First-principles data

Crystal, Space group, Case, Method, Result, measured
hP12-WB2, P63/mmc, -, HSE06+D3, elastic constant C33 816 GPa; elastic constant C44 275 GPa; elastic constant C66 263 GPa, -
monoclinic GeP, C2/m, on the r2SCAN+rVV10 structure, TASK, calculated minimum vertical gap between the valence and conduction bands 1.28 eV, band gap = 0.9 eV